terbium metaborate (TbB3O6) (Pbcn), T/K = 300 by r2SCAN meta-GGA → lattice thermal conductivity κ_L in the a direction 3.5 W/(m·K), κ_lat (b axis) 4.7 W/(m·K), lattice thermal conductivity along the c axis 8.8 W/(m·K)
praseodymium zirconate (Pr2Zr2O7) (Fd-3m) by r2SCAN meta-GGA → F_vib including zero-point energy at 50 K 59 meV/atom, F_vib including zero-point energy at 100 K 57 meV/atom, F_vib including zero-point energy at 200 K 46 meV/atom, F_vib including zero-point energy at 298 K 27 meV/atom, F_vib including zero-point energy at 600 K -69 meV/atom, F_vib including zero-point energy at 1000 K -252 meV/atom
scandium oxide fluoride (ScOF) (P21/c) by r2SCAN meta-GGA → phonon cutoff frequency 794 1/cm, zone-center wavenumber ν_LO of the highest longitudinal mode 794 1/cm, mean phonon frequency 335 1/cm, Debye temperature from the first moment of the phonon density of states 643 K, maximum phonon gap 0 1/cm, phonon zero-point energy E_ZP 62.3 meV/atom
trinickel tellurate (Ni3TeO6) (R3) by r2SCAN+U → cell volume per atom 10.4 Å³ per atom [experiment: volume = 10.37 Å³/atom (292 K, diffraction)]
mullite-type YMn2O5, T/K = 600 by r2SCAN+U → frequency at 50% cumulative lattice thermal conductivity 80 1/cm, frequency at 90% cumulative lattice thermal conductivity 217 1/cm
Ge1 Mg2 N4 Si1 (Pmn21) by r2SCAN meta-GGA → elastic constant C11 370 GPa, elastic constant C12 90.4 GPa, elastic constant C13 72.4 GPa, elastic constant C22 327 GPa, elastic constant C23 113 GPa, elastic constant C33 322 GPa
silver plumbite (Ag2PbO2) (C2/c) by r2SCAN meta-GGA → Ag RMS displacement per axis at 0 K 0.047 Å, Pb RMS displacement per axis at 0 K 0.037 Å, O RMS displacement per axis at 0 K 0.060 Å
Cl4 Co1 Li2 (P2/m) by r2SCAN+U → isochoric specific heat capacity (298 K) 0.755 kJ/(kg K)
B2 Ca1 Rh2 (Fddd) by r2SCAN + SOC (remark: The undoped crystal's own electrons and holes change the coefficient by 10 μV/K or more up to 10²¹ per cm³ at 300 K, up to 10²¹ at 600 K and up to 10²¹ at 900 K, and the second set's often at heavier doping and lower temperature too. Those values hang on the overlap, and on giving electrons and holes the same relaxation time. r2SCAN can close a real gap. HSE06 gives these bands no gap) → σ/τ at zero doping and T = 300 K 110 ×10¹⁸ per Ω m s, σ/τ at zero doping and T = 600 K 110 ×10¹⁸ per Ω m s, σ/τ at zero doping and T = 900 K 120 ×10¹⁸ per Ω m s
HgCdTe2 (R3m), holes by r2SCAN + SOC (remark: The undoped crystal's own electrons and holes change the coefficient by 10 μV/K or more up to 10¹⁹ per cm³ at 300 K, up to 10¹⁹ at 600 K and up to 10²⁰ at 900 K, and the second set's often at heavier doping and lower temperature too. Those values, of which some even have their sign reversed, hang on the gap, and on giving electrons and holes the same relaxation time. r2SCAN can close a real gap. HSE06 gives these bands a gap of 0.32 eV) → (S²σ/τ)_max at room temperature 4.6 ×10¹⁰ W/(m K² s), (S²σ/τ)_max at T = 600 K 14 ×10¹⁰ W/(m K² s), (S²σ/τ)_max at T = 900 K 26 ×10¹⁰ W/(m K² s)
Ag1 Bi1 In4 S8 (R3m) by r2SCAN meta-GGA → elastic constant C11 98.8 GPa, elastic constant C12 52.5 GPa, elastic constant C13 49.8 GPa, elastic constant C33 104 GPa, elastic constant C44 17.6 GPa, elastic constant C14 9.0 GPa
ZnMnSi2O6 (C2/c) by r2SCAN+U and HSE06 → high-frequency dielectric constant 2.92, vibrational part of the static dielectric constant 4.49, index of refraction 1.71, refractive index anisotropy (Δn) 0.044, R (below E_g) 0.069, optical polarizability 10.8 Å³ per formula unit
Ge1 I2 La2 (P-3m1) by r2SCAN and r2SCAN+rVV10 → high-frequency dielectric constant 10.5, vibrational part of the static dielectric constant 15.2, index of refraction 3.24, refractive index anisotropy (Δn) 1.277, R (below E_g) 0.279, optical polarizability 34.2 Å³ per formula unit
Ag3 S2 Se2 V1 (Cmm2) by r2SCAN and r2SCAN+rVV10 → largest linear electro-optic coefficient 1.31 pm/V, maximum electro-optic figure of merit n³r 18.4 pm/V, maximum electro-optic figure of merit n³r/ε (ε along the field) 2.90 pm/V
Ge1 Pt1 Se4 (C2/m) by r2SCAN + SOC (remark: The undoped crystal's own electrons and holes change the coefficient by 10 μV/K or more up to 10¹⁸ per cm³ at 600 K and up to 10¹⁹ at 900 K, and the second set's often at heavier doping and lower temperature too. Those values hang on the gap, and on giving electrons and holes the same relaxation time. r2SCAN usually makes a gap too narrow. HSE06 gives these bands a gap of 0.94 eV) → intrinsic thermopower at 600 K with a scattering rate proportional to the density of states 526 uV/K, intrinsic thermopower at 900 K with a scattering rate proportional to the density of states 363 uV/K
Al3 Ir1 (P63/mmc) by r2SCAN meta-GGA → total DOS at the Fermi energy calculated with SOC 0.23 per eV per atom, cohesive energy per atom with spin-orbit coupling (SOC) 5.03 eV/atom
ZnAu2(CN)8·8H2O (P-1), free carriers (electrons) by HSE06 + SOC → 300 K Seebeck coefficient when doped to 1e+18 carriers per cubic centimeter -668 uV/K, 300 K Seebeck coefficient when doped to 1e+19 carriers per cubic centimeter -470 uV/K, 300 K Seebeck coefficient when doped to 1e+20 carriers per cubic centimeter -271 uV/K, 300 K Seebeck coefficient when doped to 1e+21 carriers per cubic centimeter -71 uV/K
Br4 Cr1 Li1 (P2/m) by r2SCAN+U+rVV10 → root-mean-square displacement of lithium atoms along a at 298 K 0.189 Å, rms displacement of Li along the b axis at 298 K 0.152 Å, rms thermal displacement of Li atoms parallel to c at 298 K 0.147 Å, root-mean-square displacement of chromium atoms along a at 298 K 0.113 Å, rms displacement of Cr along the b axis at 298 K 0.092 Å, rms thermal displacement of Cr atoms parallel to c at 298 K 0.104 Å
strontium oxyorthosilicate (Sr3SiO5) (I4/mcm), mobile holes (h⁺) by HSE06 + SOC → 300 K Seebeck coefficient when doped to 1e+18 carriers per cubic centimeter 765 uV/K, 300 K Seebeck coefficient when doped to 1e+19 carriers per cubic centimeter 567 uV/K, 300 K Seebeck coefficient when doped to 1e+20 carriers per cubic centimeter 370 uV/K, 300 K Seebeck coefficient when doped to 1e+21 carriers per cubic centimeter 181 uV/K
ZnIn2SnAs4 (I-42m), holes by r2SCAN + SOC (remark: The undoped crystal's own electrons and holes change the coefficient by 10 μV/K or more up to 10¹⁸ per cm³ at 300 K, up to 10¹⁹ at 600 K and up to 10¹⁹ at 900 K, and the second set's often at heavier doping and lower temperature too. Those values, of which some even have their sign reversed, hang on the gap, and on giving electrons and holes the same relaxation time. r2SCAN usually makes a gap too narrow. HSE06 gives these bands a gap of 0.49 eV) → 600 K Seebeck coefficient when doped to 1e+18 carriers per cubic centimeter -43 uV/K, 600 K Seebeck coefficient when doped to 1e+19 carriers per cubic centimeter 302 uV/K, 600 K Seebeck coefficient when doped to 1e+20 carriers per cubic centimeter 186 uV/K, 600 K Seebeck coefficient when doped to 1e+21 carriers per cubic centimeter 76 uV/K
NaInO2 (R-3m) by r2SCAN meta-GGA → average LO phonon energy 65 meV
Cd1 S2 Zn1 (Pna21), mobile holes (h⁺) by HSE06 + SOC → (S²σ/τ)_max at room temperature 11 ×10¹⁰ W/(m K² s), (S²σ/τ)_max at T = 600 K 32 ×10¹⁰ W/(m K² s), (S²σ/τ)_max at T = 900 K 52 ×10¹⁰ W/(m K² s)
Nb4VO12 (P1) by r2SCAN+U (remark: without LO-TO splitting) → maximum zone-center phonon frequency (no LO-TO splitting) 955 1/cm
Bi2 S4 Sn3 Te2 (R-3m) by HSE06 + SOC → intrinsic thermopower at room temperature with a scattering rate proportional to the density of states -202 uV/K, intrinsic thermopower at 600 K with a scattering rate proportional to the density of states -117 uV/K, intrinsic thermopower at 900 K with a scattering rate proportional to the density of states -87 uV/K